At the PBE level, Co2CrFe3O8 [R-3m, #166] shows a cell volume per atom of 10.4 Å³ per atom.
As measured, unstrained Cu2CoSnS4 (I-42m) has a volume of 19.63 Å³/atom (diffraction). At the SevenNet-0 (machine-learned potential) level, Cu2CoSnS4 [Fmm2, #42] (under uniaxial strain of +1% in the [001] direction) shows a cell volume per atom of 19.7 Å³ per atom.